Simulation summary

- Rb3NaS2 (P-4m2, tetragonal): GGA-PBEsol (remark: without LO-TO splitting) highest zone-center phonon frequency 186 cm⁻¹
- In2Al5As6Bi (R3m, rhombohedral): r²SCAN volume 25.5 Å³ per atom
- CdZnGe2As4 (I-4, tetragonal), +0.8% uniaxial strain along [001]: r²SCAN volume 24.0 Å³ per atom
- Co3Al4 (I4/mmm, tetragonal), +0.75% biaxial strain in the (001) plane: SevenNet-0 (machine-learned potential) energy relative to the unstrained cell 0.783 meV/atom, mean in-plane stress, positive in tension 1.393 GPa
- BaIr (Cmcm): GGA-PBEsol formation energy -0.08 eV per atom
- wurtzite manganese monotelluride, +2% biaxial strain in the (10-10) plane: WC (remark: not the ground state) net magnetic moment 2.46 μB per atom
- ZrRu3N4 (Cmmm, orthorhombic): r²SCAN longest distance from Ru to its first shell of neighbours 2.190 Å
- Zr5Si4 (R-3m, rhombohedral), +2.25% biaxial strain in the (0001) plane, other dimensions held: r²SCAN (remark: doubtful) energy relative to the unstrained cell 14.88 meV/atom
- Cu2InAlS2Se2 (P1, triclinic): SCAN0 calculated smallest direct gap 2.655 eV
- NiCuAl4 (P3m1, trigonal), -3% biaxial strain in the (10-10) plane, other dimensions held: r²SCAN density of states within about 0.2 eV of the Fermi level 0.291 states/eV per atom, mean in-plane stress, positive in tension -10.28 GPa
- RhPt3 (Pmmn, orthorhombic): MACE-MPA-0 (machine-learned potential) shear modulus (Hill average) 49.51 GPa, Young's modulus (Hill average) 138.3 GPa, Poisson's ratio (Hill average) 0.396, longitudinal speed of sound in a polycrystal 3.951 km/s, transverse speed of sound in a polycrystal 1.637 km/s, elastic Debye temperature 221.3 K [experimental value: RhPt3 (alloy, Fm-3m): Young's modulus = 201.3 GPa (compiled from Darling)]
- Mg4Hg2STe5 (P3m1), at 3 GPa: r²SCAN density of states within about 0.4 eV of the Fermi level 0.234 states/eV per atom